First-principles data

At the DFT-r2SCAN level, WMgO4 (I4_1/amd, tetragonal) (remark: without LO-TO splitting) shows a highest phonon wavenumber at q = 0 (without LO–TO splitting) of 998 cm^-1. When WMgO4 (wolframite, P2/c) is measured, the highest zone-centre phonon is 916.8 cm⁻¹ (298 K, highest Raman-active mode, Ag; infrared modes not listed, Raman spectroscopy).
According to DFT-r2SCAN, cubic LaFeO3 (Pm-3m) (remark: doubtful) has a largest atomic spin magnetic moment of 3.720 μB. When LaFeO3 (Pnma) is measured, the ordered moment is 4 μB (for Fe, 290 K, neutron powder diffraction).
According to DFT-PBEsol, Al4In3P3As4 (R3m, rhombohedral) ([0001] axis strained uniaxially by -1.6%) has a total energy per atom referenced to zero strain of 2.236 meV/atom and a σ (uniaxial, tension positive) of -1.866 GPa.
According to r2SCAN+rVV10, SnPbSSe (Amm2, orthorhombic) ([100] axis strained uniaxially by -3%) has a m_e* of 0.21 m_0.
At the rVV10 level, VReS2Se2 (P3m1, trigonal) (under an applied pressure of 1.5 GPa) shows a density of electronic states g(E) within roughly 0.2 eV on either side of the Fermi level of 0.856 states/eV per atom.
At the DFT-r2SCAN level, BaSb2 (P2_1/m, monoclinic) shows a shortest Sb–X distance (X in the first shell) of 2.903 Å and a largest Sb–ligand distance in the first coordination shell of 2.921 Å.
According to DFT-PBE, Pb3S2Se (P-3m1, trigonal) has a formation enthalpy of -0.63 eV atom⁻¹.
According to SevenNet-l3i5 (machine-learned potential), Ta2NbN3 (P-6) (+1% biaxial strain in the (0001) plane) has a volume per atom of 11.9 Å³ per atom.